Formula; Symmetry; System; experiment; Functional; Remark; Result
monoclinic YCuSTe(010) slab; No. 14; 11.0 Å thick film; -; HISS+SOC; -; calculated minimum direct band gap 1.265 eV
tetragonal Y₂VAsO₈; No. 119; -; -; MS2; -; formation energy per atom -2.87 eV per atom
cubic Ba₄ScNb₃O₁₂; No. 229; neutral vacancy on the Ba sublattice, 40 atoms per supercell, pure elements as reference; -; r2SCAN meta-GGA; -; defect formation enthalpy ΔH_f 3.37 eV
NbZn2Ga; P4/mmm; neutral Ga-on-Nb antisite, 32-atom cell, from the pure elements; -; optB88-vdW; doubtful: it includes the strain energy of another functional's geometry; defect formation enthalpy ΔH_f 2.31 eV
tetragonal SrNbO₃; -; neutral vacancy on the Nb sublattice, 30 atoms per supercell; -; r2SCAN meta-GGA; -; "average nearest-neighbor outward relaxation at the defect site 0.116 Å; largest displacement of a host atom 0.581 Å"
In3N2P; P3m1; neutral P vacancy (site 1 of 2), 36-atom cell; -; HSE06 hybrid DFT; -; density of electronic states g(E) within roughly 0.4 eV on either side of the Fermi level 0.069 states/eV per atom
trigonal ZrMo₂SiC₄; No. 156; substitutional Ta impurity at the Zr site, 1/4 substitution; -; DFT (PBEsol); -; density of electronic states g(E) within roughly 0.4 eV on either side of the Fermi level 0.349 states/eV per atom
rock-salt thulium arsenide; -; -; a = 5.711 Å (NaCl type); DFT (PBEsol); -; "lattice parameter a 5.707 Å; crystal density 8.716 g cm⁻³; mean nearest-neighbor separation 2.853 Å; minimum distance between any two atoms 2.853 Å"
V3Pd2; I4/mmm; Ta substituting for V (13-fold site), 1 in 15; -; r2SCAN+SOC; -; density of electronic states g(E) within roughly 0.4 eV on either side of the Fermi level 0.852 states/eV per atom
cubic Au₇Zn; No. 225; substitutional Ga impurity at the Zn site, 1/4 substitution; -; DFT (PBEsol); -; ΔE_sub 0.10 eV
monoclinic CaAl₂SiO₆; No. 9; substitutional Ni impurity at the Al site (6-fold site), 1/8 substitution; -; DFT (PBEsol); doubtful; ΔE_sub 6.36 eV
tetragonal Au₃AgCu₂(110) slab; No. 123; 8.0 Å thick film; -; HSE06 hybrid DFT; -; calculated band-gap energy 0.00 eV
monoclinic In₃Ga₂P₂Sb₃; No. 5; substitutional Ni impurity at the Ga site, 1/6 substitution; -; DFT-LDA; -; calculated energy separation between the highest filled and lowest empty states 0.000 eV
perovskite GdTiO₃; -; -; net moment = 1.2 μB/atom (by magnetometry, on a single crystal); r2SCAN meta-GGA; doubtful: the cells may be in different spin or electronic states, so their differences needn't come from the stated change; net spin moment 1.60 μB/atom
trigonal Ca₂Ni₃CuSi₂(112̄0) slab; No. 156; 6.0 Å thick film; -; HSE12s; doubtful: it includes the strain energy of another functional's geometry; surface energy per unit area 1.38 J/m²
tetragonal Fe₂HfF₈; No. 121; -; -; PBEsol+U; -; CBM effective mass 1.72 m_e